Calculated properties

Q: What does PBEsol give for CuO (P42/mmc)?
A: The density of states within about 0.2 eV of the Fermi level is 0.546 states/eV per atom, the mean Fermi velocity is 3.062 10⁵ m/s, the shear modulus (Hill average) is 23.17 GPa, the Young's modulus (Hill average) is 66.38 GPa, the elastic constant C11 is 220.8 GPa and the elastic constant C12 is 87.06 GPa.
Measurements on CuO (C2/c) find a shear modulus of 47 GPa (polycrystal, measured elastic data extrapolated to full density) and a Young's modulus of 125 GPa (polycrystal, measured elastic data extrapolated to full density).

Q: What does PBEsol give for cubic lanthanum cobaltite (at 6 GPa)?
A: The density of states within about 0.2 eV of the Fermi level is 0.799 states/eV per atom, the spin polarisation near the Fermi level is -78.50 % and the largest spin moment on one atom is 1.201 μB.

Q: What does PBEsol give for CdMgTe2 (P3m1) (+1.6% biaxial strain in the (0001) plane)?
A: The strain normal to the (0001) plane is -1.347 %.

Task: estimate the rev-vdW-DF2 result for beta-H2CoO2.
Answer: volume 7.7 Å³ per atom

Q: What does LDA give for Ti2MoGeSi5 (Cm)?
A: The density of states within about 0.2 eV of the Fermi level is 0.420 states/eV per atom.

Task: estimate the SevenNet-0 (machine-learned potential) result for ordered Si0.5Sn0.25Ge0.25 (P31m).
Answer: volume 24.7 Å³ per atom

Task: estimate the PBE result for ordered In0.5Al0.5Sb (P3m1).
Answer: formation energy -0.12 eV per atom

Task: estimate the PET-OMat-S (machine-learned potential) result for titanium palladium nickel silicide (Ti2PdNiSi2) (P2_1/m).
Answer: shear modulus (Hill average) 82.69 GPa and Young's modulus (Hill average) 212.6 GPa

Q: What does PBEsol give for cesium silver chloride (CsAg2Cl3) (Cmcm)?
A: The formation energy is -0.98 eV per atom.

Task: estimate the PBEsol result for Al8NAs4Sb3 (P3m1).
Answer: volume 23.5 Å³ per atom

Q: What does PBE give for CsCl-type LiAg (Pm-3m)?
A: The bulk modulus is 43 GPa.

Task: estimate the PBE result for InHF2 (P4/mmm).
Answer: calculated band gap 1.11 eV

Task: estimate the PBE result for cubic Laves phase LaPt2.
Answer: bulk modulus 154 GPa

Q: What does PBEsol give for In2GaAlS6 (Cm)?
A: The hole mass (harmonic mean over directions) is 0.914 m_e.

Q: What does PBE give for Cd3S2Se (P3m1)?
A: The elastic constant C33 is 82.98 GPa, the elastic constant C44 is 14.00 GPa, the Poisson's ratio (Hill average) is 0.354, the longitudinal speed of sound in a polycrystal is 3.852 km/s, the transverse speed of sound in a polycrystal is 1.831 km/s and the elastic Debye temperature is 203.7 K.

Task: estimate the PBEsol result for intermetallic CoAg2Cu (P2/m).
Answer: shortest distance from Co to its first shell of neighbours 2.663 Å and longest distance from Co to its first shell of neighbours 2.731 Å